Benchmark for SmNi4P2 (Pnnm)

### Volume
| source | value | notes |
|---|---|---|
| lab | 13.60 Å³/atom | diffraction |
| LDA | 12.59 Å³/atom | calculated |